Simulation summary

[PET-OMat-S (machine-learned potential)] LiZnP [#129] (remark: without LO-TO splitting): highest Γ-point phonon frequency = 368 cm⁻¹ [measured: LiZnP (F-43m): highest zone-centre phonon 363 cm⁻¹ (Raman scattering)]
[PBEsol] ordered ScIn0.75Ga0.25O3 [#2] (remark: without LO-TO splitting): highest Γ-point phonon frequency = 655 cm⁻¹